Calculated properties

compound; space group; system; theory; remark; result; experiment
Ge4Hf4ScTa; P4/m, tetragonal; face: (1 0 0), rich: Sc; r²SCAN; -; "γ_(100) (most stable termination, Sc-rich limit) 1.36 J m-2; work function Φ of the lowest-energy (100) surface termination at the Sc-rich limit 3.94 eV"; -
LiMgSbO4; Imma; (110) surface; r²SCAN; may be polar; E_surf 1.29 J m-2; -
ReW3; Fm-3m, cubic; (110) facet; r²SCAN; -; E_surf 3.35 J m-2; -
HfN5Ti5; C2/m, monoclinic; (010) facet; r²SCAN; -; E_surf 1.63 J m-2; -
KSn3As3; Pnma; -; r2SCAN+rVV10; -; "mass per unit volume 5.08 g/cm3; energy relative to the most stable decomposition products -30 meV per atom; cohesive energy 3.25 eV/atom"; -
Al14Mg3O24; Cm, monoclinic; -; HSE; -; atomic volume 9.3 Å^3/atom; -
orthorhombic CaCl2; Pnnm, orthorhombic; -; r²SCAN; -; "mass per unit volume 2.19 g/cm3; cohesive energy 4.30 eV/atom"; density = 2.152 g/cm³ (hydrophilite, 288 K), cohesive energy = 290.7 kcal/mol
Ag2HgS3SeSn; Cm, monoclinic; -; r²SCAN; -; atomic volume 25.5 Å^3/atom; -
AlRhTm; Pnma, orthorhombic; neutral Al vacancy (VAl); r²SCAN; 4f moments left out; change in total cell magnetization due to one vacancy 0.00 μB; -
Ca3CoMnO6; R-3c, rhombohedral; -; r²SCAN; -; calculated energy gap 1.76 eV; Ca3CoMnO6 (R-3c): band gap = 1.73 eV (film, UV-visible absorption)
F6Hg3O2Si; P-3m1, trigonal; -; HSE06+D3; -; formation energy per atom -1.95 eV/atom; -
Y5Ga2O2; Imma; -; r²SCAN; -; atomic volume 22.1 Å^3/atom; -
CsRu2S2; I4/mmm; -; r2SCAN+rVV10; -; calculated energy gap 0.00 eV; -
Sc5Si3; P63/mcm, hexagonal; -; revTPSS; -; atomic volume 19.3 Å^3/atom; -
Sr2OsH6; Fm-3m; -; PBEsol ΔSCF, scaled to measurement; -; estimated energy of the first Ce³⁺ 4f–5d absorption band 3.11 eV; -
Ga2N2Ti3V; P3m1, trigonal; (10-10) facet; the study of adsorption in HSE06 (starting from r2SCAN's structures); on one of two sides that nearly tie; HSE06 adsorption energy of H -0.55 eV; -
trirutile-type Al2O6Te; -; -; HSE; -; "calculated minimum direct band gap 4.41 eV; mass per unit volume 5.35 g/cm3; energy relative to the most stable decomposition products -124 meV per atom"; -
Ta4W5; I4/mmm, tetragonal; (110) facet; r²SCAN; -; work function Φ 4.82 eV; -
MnPSe3; C2/m, monoclinic; -; r2SCAN+rVV10; -; net spin moment 0.00 μB per atom; -
Ge2Mn2Th; I4/mmm, tetragonal; -; r²SCAN; -; net spin moment 0.00 μB per atom; -
AgMg31O32; P4/mmm, tetragonal; -; r2SCAN0; the magnetic order is undecided; net spin moment 0.02 μB per atom; -
delafossite CuO2Y; R-3m, rhombohedral; -; HSE; -; "calculated minimum direct band gap 4.01 eV; calculated band gap with SOC 3.90 eV"; CuO2Y (phase not stated): optical gap = 3.5 eV
F6Li2Tc; P42/mnm, tetragonal; -; r2SCAN+rVV10; -; formation energy per atom -2.86 eV/atom; -
B3LaNiO7; Cmme, orthorhombic; neutral O vacancy (VO), O-rich; r²SCAN; -; formation energy 6.22 eV; -